DFT results

## SnSb2Te4 in No. 166, Mo on the Sn site, 1/4 substitution
rVV10 results
remark: doubtful: the moment doesn't fit the electron count, so bands are partly filled on this k-mesh
total magnetization of the cell: 2.598 μB
largest on-site spin moment: 2.125 μB

## Pd-In compound Pd2In3 in No. 164, Sn on the Pd site, 1/12 substitution
r²SCAN+rVV10 results
remark: doubtful
DOS near E_F (about ±0.4 eV): 0.234 states/eV per atom

## anti-bixbyite Mg3N2, Br on the N site (site 2 of 2), 1/16 substitution
DFT-LDA results
remark: doubtful: it includes the strain energy of another functional's geometry
substitution energy E_sub: 4.1 eV

## Hf4SnS7Se3 in P3m1, neutral Se vacancy (site 2 of 3), 45-atom cell, from the pure elements
DFT (r2SCAN) results
remark: doubtful: it includes the strain energy of another functional's geometry
defect formation enthalpy ΔH_f: 3.7 eV

## Pd-Cu compound Pd5Cu4 in No. 139
WC results
remark: doubtful: it includes the strain energy of another functional's geometry
ΔE_f: -0.1 eV per atom

## magnesium iron oxide Mg2FeO4 in No. 141, neutral O vacancy, 28-atom supercell
DFT-LDA results
DOS near E_F (about ±0.4 eV): 0.315 states/eV per atom
electron spin polarization in an energy window around E_F: 96.28 %
total magnetization of the cell: 18 μB
largest on-site spin moment: 3.786 μB

## Cd5ZnS4Se2 in Pmm2
DD-RSH-CAM results
theoretical maximum gap around the Fermi energy: 2.400 eV
theoretical HOMO-LUMO gap: 2.400 eV

## barium magnesium fluoride BaMgF4 in No. 36
hybrid DFT (HSE06) results
theoretical VBM–CBM gap: 9.2 eV
measured: optical gap = 9.5 eV (absorption onset from transmission and excitation spectra)

## titanium molybdenum carbide Ti2Mo2C3 in No. 166, neutral C vacancy (next to 3 Mo and 3 Ti), 28-atom host supercell, chemical potentials taken from the elemental phases
DFT (r2SCAN) results
defect formation enthalpy ΔH_f: 2.0 eV

## Ca2Y3S6 in C2/m, neutral Ca vacancy, 33-atom cell
HISS results
DOS near E_F (about ±0.4 eV): 0.145 states/eV per atom

## MnSeF in No. 156, freestanding sheet, number of layers: 4
hybrid DFT (HSE06) results
DOS near E_F (about ±0.2 eV): 0.225 states/eV per atom
electron spin polarization in an energy window around E_F: 99.78 %
largest on-site spin moment: 4.191 μB

## La2NBi in No. 129, (100) slab, 11.9 Å thick film
DFT (PBEsol) results
theoretical VBM–CBM gap: 0.0 eV